When a neutral P vacancy defect in Ba3Sb2P (No. 189) (supercell of 36 atoms) is calculated with HSE06 hybrid DFT, the computed widest band gap in the vicinity of the Fermi level is 0.454 eV and the highest spin magnetic moment among all atomic sites is 0.015 μ_B.
We ran r2SCAN meta-GGA on a N atom occupying an O lattice site (site 2 of 2) in KH4MnO2Cl3 (No. 2) (1 out of 8) (remark: doubtful) and found that its computed widest band gap in the vicinity of the Fermi level is 1.256 eV.
When a B atom occupying a C lattice site in SrCO3 (strontium carbonate) (No. 44) (1 out of 8) is calculated with r2SCAN meta-GGA, the computed widest band gap in the vicinity of the Fermi level is 4.677 eV and the computed highest occupied to lowest unoccupied eigenvalue gap is 0.355 eV.
When a P atom occupying an O lattice site (2-fold site) in weberite-type calcium pyroantimonate (1 out of 28) is calculated with DFT (PBEsol) (remark: doubtful), the computed widest band gap in the vicinity of the Fermi level is 0.344 eV. In experiments on undoped Ca2Sb2O7 (Imma), the band gap is 4.02 eV.
When a neutral F interstitial in TlFeF6 (R-3) (32-atom cell) is calculated with evGW0@r²SCAN (remark: doubtful), the computed widest band gap in the vicinity of the Fermi level is 3.586 eV.
When a Pb atom occupying a Sb lattice site (next to 2 S) in ordered Sb2S1.5Te1.5 (No. 1) (1 out of 12) is calculated with HSE06 hybrid DFT, the computed widest band gap in the vicinity of the Fermi level is 0.917 eV and the computed highest occupied to lowest unoccupied eigenvalue gap is 0.000 eV.
We ran rMS-RPBEl on a Bi atom occupying a Zr lattice site in ordered BaZr0.5Ti0.5O3 (No. 99) (1 out of 4) (remark: doubtful) and found that its computed widest band gap in the vicinity of the Fermi level is 1.263 eV. When undoped BaZr0.5Ti0.5O3 (alloy, Pm-3m) is measured, the band gap is 3.3 eV (diffuse reflectance).
We ran r2SCAN meta-GGA on a Sn atom occupying a vanadium lattice site in TaVO5 (tantalum vanadium oxide) (No. 62) (1 out of 4) (remark: doubtful: the moment doesn't fit the electron count, so bands are partly filled on this k-mesh) and found that its computed widest band gap in the vicinity of the Fermi level is 2.548 eV and its computed highest occupied to lowest unoccupied eigenvalue gap is 0.000 eV.
When neutral Li on the Na site in NaLi2AcP2 (sodium lithium actinium phosphide) (No. 164) (supercell of 54 atoms) is calculated with M05, the computed widest band gap in the vicinity of the Fermi level is 2.334 eV and the computed highest occupied to lowest unoccupied eigenvalue gap is 2.334 eV.
When a substitutional Te dopant in 2H-silicon (1 out of 72) is calculated with M05, the computed widest band gap in the vicinity of the Fermi level is 0.854 eV. In the lab, undoped Si (4-layer polytype, P63/mmc) shows a band gap of 1.2 eV (optical transmission).
When Cu substituting for Mn in a sheet of HMnCl3 (1 in 6) is calculated with HSE12 (remark: not the ground state; doubtful), the computed widest band gap in the vicinity of the Fermi level is 2.762 eV, the computed highest occupied to lowest unoccupied eigenvalue gap is 2.762 eV, the net μ_spin per cell is 24 μ_B and the highest spin magnetic moment among all atomic sites is 4.600 μ_B.
When Mg8O2AsS5 (No. 8) (two widely spaced dopants) is calculated with HSEsol, the computed widest band gap in the vicinity of the Fermi level is 1.411 eV, the computed highest occupied to lowest unoccupied eigenvalue gap is 1.082 eV, the net μ_spin per cell is 2 μ_B and the highest spin magnetic moment among all atomic sites is 0.465 μ_B.
When a neutral Se vacancy defect (next to 1 Hg and 3 Zn) in Hg2Zn5Se2Te5 (No. 1) (supercell of 28 atoms) is calculated with r²SCAN+D4 (remark: doubtful: a label or description may not fit the structure that was computed), the computed widest band gap in the vicinity of the Fermi level is 1.041 eV and the computed highest occupied to lowest unoccupied eigenvalue gap is 1.041 eV.
When GaAl4NAs4 (No. 8) is calculated with DFT-LDA, the computed widest band gap in the vicinity of the Fermi level is 0.474 eV and the computed highest occupied to lowest unoccupied eigenvalue gap is 0.474 eV.
We ran DFT-LDA on an Ir atom occupying a P lattice site in Ag3PS4 (silver thiophosphate) (No. 31) (1 out of 4) and found that its computed widest band gap in the vicinity of the Fermi level is 0.484 eV and its computed highest occupied to lowest unoccupied eigenvalue gap is 0.484 eV. Experimentally, undoped Ag3PS4 (Pmn21) has an optical gap of 2.43 eV (at room temperature, by diffuse reflectance).
When a Hg atom occupying a Na lattice site (site 2 of 2) in Na2CaSnBr6 (sodium calcium tin bromide) (No. 146) (1 out of 6) is calculated with revM06 (remark: doubtful), the computed widest band gap in the vicinity of the Fermi level is 2.553 eV.
We ran B3PW91 on an Al atom occupying an In lattice site in delafossite silver indium oxide (No. 166) (1 out of 7) and found that its computed widest band gap in the vicinity of the Fermi level is 2.112 eV and its computed highest occupied to lowest unoccupied eigenvalue gap is 2.112 eV. As measured, undoped AgInO2 (3-layer polytype, R-3m) has a band gap of 2.05 eV (powder, diffuse reflectance).
We ran HSE06 hybrid DFT on a neutral Zn vacancy defect (site 2 of 2) in Mg3Zn4O7 (magnesium zinc oxide) (No. 44) (supercell of 28 atoms) and found that its computed widest band gap in the vicinity of the Fermi level is 1.879 eV, its computed highest occupied to lowest unoccupied eigenvalue gap is 0.273 eV, its net μ_spin per cell is 2 μ_B and its highest spin magnetic moment among all atomic sites is 0.446 μ_B.
We ran HSE06 hybrid DFT on neutral Al on the Ga site in GaAl5Sb6 (gallium aluminum antimonide) (No. 25) (supercell of 48 atoms) and found that its computed widest band gap in the vicinity of the Fermi level is 1.631 eV and its computed highest occupied to lowest unoccupied eigenvalue gap is 1.631 eV.
We ran rMGGAC on a sheet of Zr2Se3Te and found that its computed widest band gap in the vicinity of the Fermi level is 0.797 eV and its computed highest occupied to lowest unoccupied eigenvalue gap is 0.797 eV.
We ran DD-RSH-CAM on BiGaO3 (bismuth gallium oxide) (No. 148) and found that its computed widest band gap in the vicinity of the Fermi level is 5.254 eV and its computed highest occupied to lowest unoccupied eigenvalue gap is 5.254 eV.
When Li2MnI5 (lithium manganese iodide) (No. 8) is calculated with HSE06 hybrid DFT, the computed widest band gap in the vicinity of the Fermi level is 1.846 eV, the computed highest occupied to lowest unoccupied eigenvalue gap is 0.400 eV and the highest spin magnetic moment among all atomic sites is 4.253 μ_B.
We ran optPBE-vdW on a neutral Se vacancy defect (site 3 of 3) in Cd5Zn2S4Se3 (No. 160) (supercell of 42 atoms) and found that its computed widest band gap in the vicinity of the Fermi level is 0.730 eV and its computed highest occupied to lowest unoccupied eigenvalue gap is 0.730 eV.
When a Na atom occupying a Mg lattice site in MgCN2 (magnesium cyanamide) (No. 166) (1 out of 16) is calculated with LC-ωPBE, the computed widest band gap in the vicinity of the Fermi level is 6.690 eV and the highest spin magnetic moment among all atomic sites is 0.039 μ_B.